DFT results

When LaFeC₂ [Cc] is calculated with DFT-LDA, the calculated band gap is 0.00 eV.

When Ta₄MoSi₃C₈ [P3m1] is calculated with PET-OMat-S (machine-learned potential) (remark: without LO-TO splitting), the maximum zone-center phonon frequency (no LO-TO splitting) is 699 1/cm.

We ran optB88-vdW on C4N5O3 [P-1] (at 4.5 GPa) and found that its electronic DOS in a window of about ±0.4 eV centered on the Fermi energy is 0.193 states/eV per atom.

When SrZn₂Au₂Al₂ [R3̄m] is calculated with rev-vdW-DF2, the average volume per atom is 20.8 Å3/atom.

When NaCuBi2O2Se2 [P-4m2] is calculated with AM05, the effective mass of electrons is 0.13 mₑ.

We ran HISS on Ca₂Sc₃S₆ [C2/m] and found that its calculated band gap is 0.00 eV.

When Nb₃WFe₂ [P4/mmm] (antiferromagnetic order between adjacent (100) planes) is calculated with r2SCAN+SOC, the calculated band gap is 0.00 eV.

When AlB2-type PuB2 [P6/mmm] (+3% uniaxial strain along [0001], other dimensions held) is calculated with PBEsol+SOC (remark: not the ground state), the net magnetization is 1.07 Bohr magnetons per atom.

We ran HSE06 hybrid DFT on NiCu5Al4 [P3m1] and found that its average volume per atom is 13.5 Å3/atom.

We ran GAM on Pb2SiC [R3m] and found that its electronic DOS in a window of about ±0.2 eV centered on the Fermi energy is 0.290 states/eV per atom.

We ran DFT (PBEsol) on Au₂Pt₇ [P3̄1m] and found that its elastic modulus C33 is 360.7 GPa, its elastic modulus C44 is 41.02 GPa, its ν (Hill average) is 0.393, its longitudinal sound speed in the polycrystalline material is 4.021 km/s, its transverse sound velocity vt of the polycrystalline aggregate is 1.689 km/s and its Debye temperature from elastic constants is 228.4 K.

When Cs3Ag2Cl3IBr [I-4m2] is calculated with DFT (PBEsol), the ΔHf is -1.33 eV/atom.

We ran r2SCAN meta-GGA on Sc₇Fe₂Te₂ [Imm2] and found that its electronic DOS in a window of about ±0.4 eV centered on the Fermi energy is 0.689 states/eV per atom, its DOS spin polarization near EF is -3.12 % and its maximum site-projected spin moment is 1.886 μB.

We ran DFT (PBEsol) on NaTaO₃ [Pm3̄m] (with the lattice vectors of NaUO₃) (remark: doubtful) and found that its directional harmonic mean hole mass ⟨1/mh*⟩⁻¹ is 1.753 mₑ.

When ordered GaSb₀.₂₅As₀.₇₅ [Cm] (uniaxially strained by +1.5% along [001]) is calculated with B3LYP, the calculated band gap is 0.65 eV. In the lab, GaSb0.25As0.75 (alloy, F-43m) shows a band gap of 1.08 eV (film, 300 K, photoemission).

We ran BEEF-vdW on Mn5Co6Cd [Cmmm] and found that its calculated band gap is 0.00 eV.

We ran AM05 on MgMnCu₄Cd₂ [P4/mmm] and found that its net magnetization is 0.00 Bohr magnetons per atom.

We ran PBEsol+D3(BJ) on NaAlTe2 [I-42d] (on the lattice of AgAlTe2) and found that its calculated minimum vertical band gap is 2.578 eV.

When SrAg₂Sn₃ [P6/mmm] is calculated with PET-OMat-S (machine-learned potential), the average volume per atom is 27.2 Å3/atom.

When RhIn₂ [Fm3̄m] is calculated with HSEsol, the calculated band gap is 0.00 eV.

When tetragonal Mo₂B is calculated with MACE-MPA-0 (machine-learned potential), the average volume per atom is 12.0 Å3/atom. In experiments on it, the volume is 12.15 Å³/atom (diffraction).

When SnSeTe [C2/m] is calculated with HSE06 hybrid DFT, the calculated band gap is 0.00 eV.

We ran DFT-LDA on PdPt₄ [C2/m] (uniaxially strained by -0.5% along [010]) and found that its electronic DOS in a window of about ±0.2 eV centered on the Fermi energy is 1.900 states/eV per atom.

We ran HSE06 hybrid DFT on CdAs₂ [I4₁22] (under biaxial strain of +2% in the (110) plane, other dimensions fixed) and found that its mean nearest-neighbor separation is 2.547 Å, its minimum distance from Cd to its nearest neighbors is 2.758 Å and its maximum distance from Cd to its first-shell neighbors is 2.777 Å.

We ran MS0 on Rh4BiP3S4 [P1] (P1 order with 42% unlike pairs) and found that its calculated band gap is 1.35 eV.

When MgSe [P6₃/mmc] is calculated with r2SCAN+rVV10, the average volume per atom is 24.3 Å3/atom.

We ran PET-OMat-S+D3(BJ) (machine-learned potential) on Kr [Im3̄m] and found that its G_VRH is 0.69 GPa, its Young's modulus E in the Hill approximation is 1.96 GPa, its energy relative to fcc is 1.72 meV per atom and its ν (Hill average) is 0.414.

When Zr₂TiCo₂Si₃ [Cmc2₁] ((001) in-plane biaxial strain of -1%) is calculated with WC, the electronic DOS in a window of about ±0.4 eV centered on the Fermi energy is 0.779 states/eV per atom.

When CaReSb₂ [P4/nmm] (with the lattice vectors of CaMnSb₂) is calculated with DFT (PBEsol), the electronic DOS in a window of about ±0.2 eV centered on the Fermi energy is 0.694 states/eV per atom.

We ran DFT (PBEsol) on PtNi4Al5 [P4/m] and found that its average volume per atom is 12.3 Å3/atom.

When Nb₃HfO₈ [Pmmm] (with the lattice vectors of Nb₃VO₈) is calculated with r2SCAN meta-GGA, the mean nearest-neighbor separation is 1.998 Å and the avg. NN distance at the Hf site (6 neighbors) is 2.033 Å.

When Mg2Zn6S5Se3 [P3m1] is calculated with r2SCAN meta-GGA, the average volume per atom is 21.5 Å3/atom.